DFT results

## Li2TaNbS6 [R3, #146], +2% biaxial strain in the (0001) plane, other dimensions held
PBE results
remark: without LO-TO splitting
top zone-centre optical mode: 435 cm-1

## h-scandium nitride [P6_3/mmc, #194]
WC results
calculated band-gap energy: 0.35 eV
experimental value: ScN (rock salt, Fm-3m): band gap 1.2 eV (ARPES)

## In2GaP2As [P3m1, #156]
PBEsol results
stiffness matrix element C33: 131.7 GPa
stiffness matrix element C44: 30.62 GPa
Poisson's ratio (Hill): 0.278
empirically estimated Vickers hardness: 5.273 GPa
longitudinal wave speed cL in a polycrystal: 4.799 km s⁻¹
transverse wave speed cT in a polycrystalline solid: 2.662 km s⁻¹

## Ni [Fm-3m]
PBE results
DOS within ~0.2 eV of EF: 1.660 states/eV per atom
avg. Fermi velocity vF: 2.860 10⁵ m/s
spin polarization ratio near the Fermi energy: -79.17 %
shear modulus (VRH average): 96.13 GPa
polycrystalline Young's modulus (Hill): 248.6 GPa
stiffness matrix element C11: 280.7 GPa
experimental value: shear modulus 79 GPa (fcc, polycrystal), Young's modulus 200 GPa (fcc), C11 250 GPa (298 K)

## MgZnAsF [P3m1, #156], at 4 GPa
PBEsol results
V/N: 18.8 Å3/atom

## ScAl3O6 [R3, #146], +1.2% uniaxial strain along [0001]
r²SCAN results
E_strain: 1.467 meV atom⁻¹
stress along the uniaxial loading direction (positive for tension): 4.143 GPa

## TiSi7C8 [P3m1, #156]
SevenNet-0 (machine-learned potential) results
V/N: 10.8 Å3/atom

## TiV4Si3 [I4/mcm, #140], +1.5% biaxial strain in the (001) plane
PBE results
lattice parameter a: 9.683 Å
c: 4.677 Å
mass per unit volume: 5.088 g cm⁻³
⟨dNN⟩: 2.481 Å
distance from titanium to the closest atom in its first coordination shell: 2.339 Å
distance from titanium to the furthest atom in its first coordination sphere: 2.614 Å

## Zr2S3Se, ultrathin sheet
PBE results
calculated band-gap energy: 0.74 eV

## GaAlAsSb [P3m1, #156]
PBEsol results
average electron effective mass: 0.10 m₀

## hcp Ru [P63/mmc], at 8 GPa
WC results
DOS within ~0.2 eV of EF: 0.783 states/eV per atom

## HfZr3O8 [Amm2]
TPSS results
calculated Eg^dir: 4.345 eV